Formula, Symmetry, System, Theory, Remark, Result, experimental value
ScV₄N₅, "P4/mmm, tetragonal", -, SevenNet-0 (machine-learned potential), -, enthalpy of formation -0.60 eV atom⁻¹, -
CdO, F-43m, "(110) surface, 7.1 Å film", r2SCAN, -, ionization potential 5.86 eV, -
Hf₂CSn MAX phase, -, -, PBEsol, doubtful, DOS near EF (about ±0.4 eV) 0.312 states/eV per atom, -
niobium disilicide, -, "(0001)-oriented film, ≈9 Å thick, Nb → Ta substitution at the outermost Nb sites", PBEsol, -, average nearest-neighbour interatomic distance 2.577 Å; out-of-plane distance between the outermost atoms 6.690 Å; distance from a substituted site to the nearest host atom in the film 2.533 Å, -
indium(II) telluride, "C2/m, monoclinic", -, PBEsol, -, lattice parameter a 12.19 Å; b-axis lattice constant 4.422 Å; c 4.758 Å; density 6.671 g/cm^3; average nearest-neighbour interatomic distance 2.852 Å; cell angle beta (conventional cell) 109.8 degrees, "InTe (tetragonal, I4/mcm): density 6.29 g/cm³"
ordered In₀.₇₅Ga₀.₂₅P₀.₅As₀.₅, "R3m, rhombohedral", "Se dopant on an As site (next to 3 Ga and 1 In), 1 out of 8", AM05, doubtful: it includes the strain energy of another functional's geometry, ΔE_sub 0.06 eV, -
TaMo2WCN3, P3m1, -, r2SCAN, -, DOS near EF (about ±0.4 eV) 0.300 states/eV per atom; mixing energy relative to TaMo₃CN₃ and TaW₃CN₃ in the P3m1 structure -14.04 meV/atom, -
tetrachlorotitanium, "C2/c, monoclinic", -, r2SCAN+D3(BJ), -, cell volume per atom 24.3 Å^3/atom, "TiCl4 (P21/c): volume 29.62 Å³/atom (150 K, diffraction)"
MgH2O2, -, sheet, HSE06@PBE, -, ionization potential 5.91 eV, -
Al₅GaN₆, -, "(101̄0)-oriented film, t_film ≈ 9 Å, surface ∥ parent {11-20}_hex, In replacing the outermost Al", LDA, -, ionization potential 5.51 eV, -
GeAsSe, "Pnna, orthorhombic", -, PBE+D3(BJ), -, lattice parameter a 5.111 Å; b-axis lattice constant 10.20 Å; c 11.51 Å; density 5.016 g/cm^3; average nearest-neighbour interatomic distance 2.413 Å; average interlayer spacing 5.757 Å, "a = 5.062, b = 10.117, c = 11.687 Å (diffraction, on the paper's own axes), density 5.03 g/cm³ (X-ray density, X-ray diffraction)"
ZrPtGe2, Pmn21, -, PW91, -, DOS near EF (about ±0.2 eV) 0.404 states/eV per atom, -
T2-MgAl₂C₂, "P3̄m1, trigonal", "Sn dopant on an Al site, 1 out of 12", PBEsol, -, computed widest band gap in the vicinity of the Fermi level 1.588 eV; computed HOMO-LUMO gap 0.000 eV, -
iridium ditelluride, "C2/m, monoclinic", "(010) slab, d_slab = 4.0 Å", RPBE, -, work function 4.25 eV, "IrTe2 (P-3m1): work function 5.3 eV (single crystal, (001) face, 298 K, photoemission secondary-electron edge)"
titanium(IV) oxide, "Fd3̄m, cubic", "N dopant on an O site, 1 out of 16", PBE+U, -, net spin magnetic moment per cell 1 μB; max. atomic spin moment ms 0.826 μB, -
ordered PdSi₀.₇₅Ge₀.₂₅, "Pm, monoclinic", -, PBEsol, -, enthalpy of formation -0.59 eV atom⁻¹, -
ordered Sn₀.₂₅Ge₀.₇₅, "R3m, rhombohedral", "(112̄0) slab, 4.2 Å slab, dangling bonds saturated with H", PBEsol, -, ionization potential 4.92 eV, -
ordered GaTe₀.₂₅Se₀.₅S₀.₂₅, "P2/m, monoclinic", "Cl dopant on a Te site, x_Cl = 25%", PBE+D3, -, computed HOMO-LUMO gap 0.000 eV, -
Al4P2AsSb, R3m, "(11-20) surface, 8.0 Å film", PBE+D3(BJ), -, ionization potential 5.20 eV, -
ordered Hf₀.₅Zr₀.₅O₂, "P4̄m2, tetragonal", "neutral Zr monovacancy, 24-atom simulation cell", PBEsol, -, average outward displacement of the defect's nearest neighbors 0.058 Å; maximum host-atom displacement 0.280 Å, -
Ge7C, P-43m, -, PBE, -, DOS near EF (about ±0.4 eV) 0.124 states/eV per atom, -
Ce₃HfO₈, "Pm3̄m, cubic", -, PBEsol, doubtful: the cell and its end members may not have kept one structure, mixing energy relative to CeO₂ and HfO₂ in the Fm3̄m structure 42.60 meV/atom, -
ordered SrZr₀.₅Ti₀.₅O₃, "I4/m, tetragonal", -, PBE, -, cell volume per atom 13.2 Å^3/atom, -
ZrGa3, I4/mmm, -, LDA, -, DOS near EF (about ±0.2 eV) 0.271 states/eV per atom; ⟨vF⟩ 7.450 10⁵ m/s, -
ThTl₃, "Pm3̄m, cubic", "(111) slab, d_slab = 5.5 Å", r2SCAN, -, computed band gap 0.00 eV, "bulk ThTl3 (Pm-3m): band gap 0 eV (a metal, no gap)"
LaSO, Cmce, -, HSE06@PBE, -, computed minimum direct band gap 3.146 eV, -
"cobalt(II,III) sulfide", "Fd3̄m, cubic", -, LDA, -, DOS near EF (about ±0.4 eV) 0.671 states/eV per atom, -
ordered Ga₀.₂Al₀.₈Sb, "Imm2, orthorhombic", "(100) slab, d_slab = 8.7 Å", r2SCAN, -, electron affinity (EA) 4.05 eV, -
lutetium(III) fluoride, "P3̄m1, trigonal", "(112̄0) slab, d_slab = 5.8 Å", WC, -, specific surface energy 0.58 J/m2, -
stannum indium sulfide, "R3m, rhombohedral", "P dopant on a S site (next to 2 In and 1 Sn), 1 out of 16", MACE-MPA-0 (machine-learned potential), -, ΔE_sub 1.70 eV, -
SbAsO₄, "P2₁/m, monoclinic", "2D slab, 1 monolayer", r2SCAN+rVV10, -, electron affinity (EA) 2.72 eV, -
NaCdSb, "Pnma, orthorhombic", "(010) slab, d_slab = 9.4 Å", r2SCAN, -, electron affinity (EA) 3.21 eV, -